Calculated properties

Q: What does PBE0 give for beta-dimagnesium silicide?
A: The elastic stiffness constant C33 is 128 GPa, the elastic stiffness constant C44 is 49.7 GPa and the elastic stiffness constant C66 is 49.7 GPa.
As measured, Mg2Si (Fm-3m) has a C44 of 46.4 GPa (sound velocities).

Task: estimate the PBE result for CsCl-type CoTi.
Answer: elastic stiffness constant C33 259 GPa, elastic stiffness constant C44 68.2 GPa and elastic stiffness constant C66 68.2 GPa
Experimentally, it has a C44 of 68 GPa (rectangular parallelepiped resonance).

Q: What does LAK give for perovskite TiYO3?
A: The elastic stiffness constant C33 is 288 GPa, the elastic stiffness constant C44 is 69.6 GPa and the elastic stiffness constant C66 is 94.5 GPa.

Task: estimate the r2SCAN+D3 result for tellurantimony (diantimony tritelluride).
Answer: elastic stiffness constant C33 32.7 GPa, elastic stiffness constant C44 20.5 GPa and elastic stiffness constant C66 29.1 GPa

Task: estimate the AM05 result for manganese tetraboride (P21/c).
Answer: elastic stiffness constant C33 566 GPa, elastic stiffness constant C44 252 GPa and elastic stiffness constant C66 250 GPa

Q: What does r2SCAN+D3 give for rock salt lanthanum monosulphide?
A: The elastic stiffness constant C33 is 212 GPa, the elastic stiffness constant C44 is 23.5 GPa and the elastic stiffness constant C66 is 23.5 GPa.

Task: estimate the rVV10 result for Bi2PbS4 (Pnma).
Answer: elastic stiffness constant C33 83.1 GPa, elastic stiffness constant C44 34.6 GPa and elastic stiffness constant C66 22.0 GPa

Task: estimate the HSE06+D3 result for hcp Zn (P63/mmc).
Answer: elastic stiffness constant C33 77.6 GPa, elastic stiffness constant C44 46.9 GPa and elastic stiffness constant C66 90.4 GPa
When Zn (P63/mmc) is measured, the C33 is 61 GPa (hcp), the C44 is 38.3 GPa (single crystal, 298 K, adiabatic) and the C66 is 63 GPa (single crystal).

Q: What does RPBE give for Li (Im-3m)?
A: The elastic stiffness constant C33 is 14.5 GPa, the elastic stiffness constant C44 is 11.1 GPa and the elastic stiffness constant C66 is 11.1 GPa.
As measured, it has a C44 of 8.78 GPa (bcc, single crystal, 298 K).

Task: estimate the BEEF-vdW result for 1T-stannic sulfide.
Answer: elastic stiffness constant C33 17.5 GPa, elastic stiffness constant C44 3.7 GPa and elastic stiffness constant C66 39.9 GPa
In the lab, it shows a C33 of 39 GPa (2H (also labelled 1T), trigonal berndtite, single crystal, 295 K, rho*v_L^2 from time-domain Brillouin scattering velocity).

Task: estimate the r2SCAN+D4 result for zirconium dodecaboride (Fm-3m).
Answer: elastic stiffness constant C33 456 GPa, elastic stiffness constant C44 272 GPa and elastic stiffness constant C66 272 GPa
In the lab, it shows a C44 of 265 GPa (low-temperature measurement).

Task: estimate the BEEF-vdW result for benitoite-type TiBaSi3O9.
Answer: elastic stiffness constant C33 202 GPa, elastic stiffness constant C44 54.2 GPa and elastic stiffness constant C66 59.1 GPa